According to r²SCAN+rVV10, double perovskite Ba2MgTeO6 has a net spin moment of 0.00 μB per atom. According to DFT-PBE, CsBaNi4As4 [P4/mmm] has a cell volume per atom of 21.9 Å^3/atom. As measured, Cs3Bi2Cl9 (Pnma) has a density of 3.848 g/cm³ (298 K). According to r²SCAN+rVV10, Cs3Bi2Cl9 [P-3m1] has a D_calc of 4.08 g/cm³, a ΔE vs. competing phases of -10 meV atom⁻¹ and an E_coh per atom of 3.17 eV/atom. According to DFT-r2SCAN, YO(OH) [P21/m] has a cell volume per atom of 11.0 Å^3/atom. In experiments on PtP2 (Pa-3), the volume is 15.40 Å³/atom (diffraction). According to DFT-r2SCAN, platinum diphosphide (PtP2) [Pnnm, orthorhombic] has a cell volume per atom of 16.1 Å^3/atom. According to DFT-r2SCAN, the (001) Th2Au surface [I4/mcm, tetragonal] has a surface energy per unit area of 1.15 J m⁻². At the DFT-r2SCAN level, L12 ScIr3 shows a net spin moment of 0.00 μB per atom. At the r²SCAN+rVV10 level, scandium(I) chloride (ScCl) [R-3m, rhombohedral] (remark: the magnetic order is undecided) shows a net spin moment of 0.42 μB per atom.